[PBEsol] Ba2CaF6 [Immm, No. 71], (0 1 0) facet, 11.9-Å-thick slab: VBM depth below vacuum = 6.75 eV
[DD-RSH-CAM] Ge3Si7Sn2 [Pm, No. 6]: computed largest eigenvalue gap in the neighborhood of the Fermi level = 0.821 eV, computed gap between the highest occupied and lowest unoccupied levels = 0.821 eV
[r²SCAN] La2O7Si2 [C2/m, No. 12]: average nearest-neighbor distance around La (CN = 6) = 2.424 Å
[rVV10] Hf2TaS3Te3 [Cm], sheet, 1 layer: density of states within about 0.2 eV of the Fermi energy = 0.470 states/eV per atom
[r²SCAN] BInP2 [R3m, No. 160]: cell volume per atom = 18.3 Å³/atom
[PBEsol] CrB-type BV [Cmcm, No. 63], (1 0 0) facet, 7.5-Å-thick slab: electron work function = 4.20 eV
[PBEsol] Pt3Ni7 [C2/m]: cell volume per atom = 11.9 Å³/atom
[PBEsol] Ba4Ge3N8Si [P-4, No. 81]: computed bandgap = 2.42 eV
[optB86b-vdW] OSZn2 [I-42d, No. 122]: computed bandgap = 1.14 eV; vs expt.: ZnO0.5S0.5 (alloy): band gap 2.6 eV (film)
[PBEsol] AsBi3Te3 [P21/m, No. 11], (0 1 0) facet, 8.6-Å-thick slab: mean nearest-neighbour (NN) spacing = 2.851 Å, vertical distance between the film's topmost and bottommost nuclei = 7.248 Å, separation of the closest pair of atoms = 2.752 Å
[HSE06] MoN4WZn2 [P-6m2, No. 187]: computed direct gap Eg,dir = 2.340 eV
[LDA] CoGa6La [P4/mmm, No. 123], indium-for-gallium substitution (InGa) (next to 2 Co and 3 Ga), 1/24 substitution: density of states within about 0.4 eV of the Fermi energy = 0.425 states/eV per atom
[r²SCAN] AgHf, thin film exposing the (001) face, ~13 Å thick, outermost Hf replaced by Zr: density of states within about 0.2 eV of the Fermi energy = 1.008 states/eV per atom
[r2SCAN+D3(BJ)-ATM] AuBa4Sr [P21/m, No. 11], palladium-for-gold substitution (PdAu), 1/4 substitution: substitution energy = 0.41 eV
[r2SCAN+rVV10] chalcopyrite P2SiZn, magnesium-for-silicon substitution (MgSi), 1/10 substitution: substitution energy = 1.80 eV
[HSE06] ScInN2 [P3m1], (11-20) surface, 8.9 Å film: computed bandgap = 1.97 eV
[r2SCAN+SOC] Cu6Zn6In [C2/m]: density of states within about 0.4 eV of the Fermi energy = 0.202 states/eV per atom
[HSE06] eta2-AlCu (remark: doubtful): density of states within about 0.4 eV of the Fermi energy = 0.157 states/eV per atom
[vdW-DF3-opt2] Hf2Ni2Ti [Immm, No. 71], (0 0 1) facet, 4.2-Å-thick slab (remark: doubtful: it includes the strain energy of another functional's geometry): specific surface energy = 2.47 J m⁻²
[HSE06] As2U [P4/nmm, No. 129]: magnetic moment per atom = 0.65 μ_B/atom
[rVV10] AsSU [P4/nmm, No. 129]: magnetic moment per atom = 0.84 μ_B/atom; vs expt.: saturation moment per atom 0.39 μB (4.2 K, spontaneous moment from easy-axis magnetisation)
[PBEsol] Cu3Ir2 [R-3m, No. 166]: lowest zone-center optical phonon frequency (negative if imaginary) = 69.45 cm⁻¹
[SevenNet-0 (machine-learned potential)] Ag2Ca3F8 [P2/m, No. 10]: bulk modulus = 37 GPa
[HSE06] AgO2Sr [C2/m, No. 12], mercury-for-silver substitution (HgAg) (10-fold site), 1/6 substitution (remark: doubtful): computed largest eigenvalue gap in the neighborhood of the Fermi level = 0.988 eV